Simulation summary

LDA run on cubic PbTiO3 (Pm-3m) finished: E_form = -2.67 eV atom⁻¹ [experiment: PbTiO3 (P4mm): formation enthalpy = -2.468 eV/atom (single crystal, 298 K, Knudsen effusion mass spectrometry with DSC heat capacities)]
PBEsol run on D022 NbAl3 (I4/mmm) finished: E_form = -0.43 eV atom⁻¹
r2SCAN run on trigonal CsKAsF6 (P3m1, No. 156) finished: E_form = -2.57 eV atom⁻¹
SevenNet-0 (machine-learned potential) run on tetragonal V3Ta2WC6 (P4mm, No. 99) finished: E_form = -0.43 eV atom⁻¹